{"compound": "AgVF4", "space_group": "C2/c", "method": "PBE+U", "lattice parameter along the a axis [Å]": 12.76, "b lattice parameter [Å]": 5.201, "unit-cell parameter c [Å]": 5.645, "angle between the a and c axes of the conventional cell [°]": 97.70}
{"compound": "Ni3Al4", "space_group": "C2/m", "system": "-0.8% uniaxial strain along [100]", "method": "PBEsol", "lattice parameter along the a axis [Å]": 11.15, "b lattice parameter [Å]": 3.847, "unit-cell parameter c [Å]": 4.794, "crystallographic density Dx [g cm⁻³]": 4.818, "average nearest-neighbor distance [Å]": 2.392, "min. Ni–1NN distance [Å]": 2.368}
{"compound": "ZnSnPAs", "space_group": "Pmm2", "system": "-1% uniaxial strain along [010]", "method": "PBE", "lattice parameter along the a axis [Å]": 4.124, "b lattice parameter [Å]": 4.090, "unit-cell parameter c [Å]": 5.829, "crystallographic density Dx [g cm⁻³]": 4.897, "average nearest-neighbor distance [Å]": 2.463, "min. As–1NN distance [Å]": 2.480}
{"compound": "proustite (silver thioarsenite)", "system": "-3% uniaxial strain along [0001]", "method": "PBEsol", "lattice parameter along the a axis [Å]": 10.74, "unit-cell parameter c [Å]": 8.518, "crystallographic density Dx [g cm⁻³]": 5.794, "average nearest-neighbor distance [Å]": 2.353, "min. As–1NN distance [Å]": 2.302, "longest As–X distance (X = first-shell neighbor) [Å]": 2.302, "measured": "unstrained Ag3AsS3 (proustite, R3c): a = 10.8, c = 8.69 Å, density = 5.57 g/cm³ (pure)"}
{"compound": "SnSi2Ge3", "space_group": "Imm2", "method": "PBE", "lattice parameter along the a axis [Å]": 4.095, "b lattice parameter [Å]": 12.29, "unit-cell parameter c [Å]": 5.809, "crystallographic density Dx [g cm⁻³]": 4.463, "average nearest-neighbor distance [Å]": 2.463, "min. Sn–1NN distance [Å]": 2.626}
{"compound": "fluorite cadmium fluoride", "system": "+1.6% biaxial strain in the (111) plane", "method": "PBE", "lattice parameter along the a axis [Å]": 5.512, "crystallographic density Dx [g cm⁻³]": 5.971, "average nearest-neighbor distance [Å]": 2.338, "min. F–1NN distance [Å]": 2.338, "longest F–X distance (X = first-shell neighbor) [Å]": 2.403, "ε⊥ (normal to the (111) plane) [%]": -2.112, "measured": "unstrained CdF2 (Fm-3m): a = 5.391 Å (powder X-ray diffraction), density = 6.33 g/cm³ (298 K)"}
{"compound": "Ta2Nb2Se3STe4", "system": "atomically thin sheet", "method": "PBE", "lattice parameter along the a axis [Å]": 7.048, "b lattice parameter [Å]": 12.33, "average nearest-neighbor distance [Å]": 2.615, "geometric thickness (center to center of the outermost atoms) [Å]": 3.959}
{"compound": "wurtzite aluminum antimonide", "system": "+2.4% biaxial strain in the (11-20) plane", "method": "PBE", "lattice parameter along the a axis [Å]": 4.460, "unit-cell parameter c [Å]": 7.407, "crystallographic density Dx [g cm⁻³]": 3.946, "average nearest-neighbor distance [Å]": 2.714, "min. Al–1NN distance [Å]": 2.714, "longest Al–X distance (X = first-shell neighbor) [Å]": 2.755, "measured": "unstrained AlSb (F-43m): density = 4218 kg/m³ (298 K)"}
{"compound": "indium(I) bromide (InBr)", "space_group": "Cmcm", "system": "+1% uniaxial strain along [100]", "method": "rev-vdW-DF2", "lattice parameter along the a axis [Å]": 4.555, "b lattice parameter [Å]": 12.33, "unit-cell parameter c [Å]": 4.597, "crystallographic density Dx [g cm⁻³]": 5.010, "average nearest-neighbor distance [Å]": 3.030, "min. In–1NN distance [Å]": 3.030, "measured": "InBr (Cmcm): a = 4.46, b = 12.39, c = 4.73 Å (diffraction, on the paper's own axes); unstrained InBr (orthorhombic, Cmcm): density = 4.96 g/cm³ (298 K)"}
{"compound": "TiHfCN", "space_group": "Cm", "system": "-1.5% uniaxial strain along [010]", "method": "PBEsol", "lattice parameter along the a axis [Å]": 13.70, "b lattice parameter [Å]": 3.069, "unit-cell parameter c [Å]": 6.249, "crystallographic density Dx [g cm⁻³]": 9.825, "average nearest-neighbor distance [Å]": 2.159, "min. Ti–1NN distance [Å]": 2.118}
{"compound": "SnGe7S2Se6", "space_group": "Pm", "system": "+0.8% biaxial strain in the (001) plane", "method": "rev-vdW-DF2", "lattice parameter along the a axis [Å]": 4.390, "b lattice parameter [Å]": 3.917, "unit-cell parameter c [Å]": 22.05, "crystallographic density Dx [g cm⁻³]": 5.103, "average nearest-neighbor distance [Å]": 2.553, "min. Sn–1NN distance [Å]": 2.681}
{"compound": "TaNb4CN4", "space_group": "Amm2", "system": "at 8 GPa", "method": "r2SCAN", "lattice parameter along the a axis [Å]": 2.853, "b lattice parameter [Å]": 2.946, "unit-cell parameter c [Å]": 25.49, "crystallographic density Dx [g cm⁻³]": 9.619, "average nearest-neighbor distance [Å]": 2.209, "min. N–1NN distance [Å]": 2.182}
{"compound": "CdI2-type magnesium bromide", "system": "+1% biaxial strain in the (0001) plane", "method": "PBE+D3(BJ)", "lattice parameter along the a axis [Å]": 3.852, "unit-cell parameter c [Å]": 6.227, "crystallographic density Dx [g cm⁻³]": 3.821, "average nearest-neighbor distance [Å]": 2.680, "min. Br–1NN distance [Å]": 2.680, "longest Br–X distance (X = first-shell neighbor) [Å]": 2.680, "measured": "unstrained MgBr2 (CdI2 type, P-3m1): a = 3.82 Å; unstrained MgBr2 (trigonal, P-3m1): density = 3.72 g/cm³"}
{"compound": "ordered W0.6Mo0.4Si2", "space_group": "C2/m", "system": "+1% uniaxial strain along [010]", "method": "PBEsol", "lattice parameter along the a axis [Å]": 12.36, "b lattice parameter [Å]": 3.232, "unit-cell parameter c [Å]": 10.09, "crystallographic density Dx [g cm⁻³]": 8.446, "average nearest-neighbor distance [Å]": 2.590, "min. W–1NN distance [Å]": 2.611}
{"compound": "ordered Ta0.5Nb0.5C", "space_group": "R-3m", "system": "+1% uniaxial strain along [11-20]", "method": "PBEsol", "lattice parameter along the a axis [Å]": 3.147, "unit-cell parameter c [Å]": 15.36, "crystallographic density Dx [g cm⁻³]": 11.20, "average nearest-neighbor distance [Å]": 2.216, "min. Nb–1NN distance [Å]": 2.230, "longest Nb–X distance (X = first-shell neighbor) [Å]": 2.240}
{"compound": "Au3In2Sn3", "space_group": "Pm", "system": "-1.2% biaxial strain in the (010) plane", "method": "PBE", "lattice parameter along the a axis [Å]": 6.748, "b lattice parameter [Å]": 4.035, "unit-cell parameter c [Å]": 7.520, "crystallographic density Dx [g cm⁻³]": 9.802, "average nearest-neighbor distance [Å]": 2.866, "min. Sn–1NN distance [Å]": 2.788}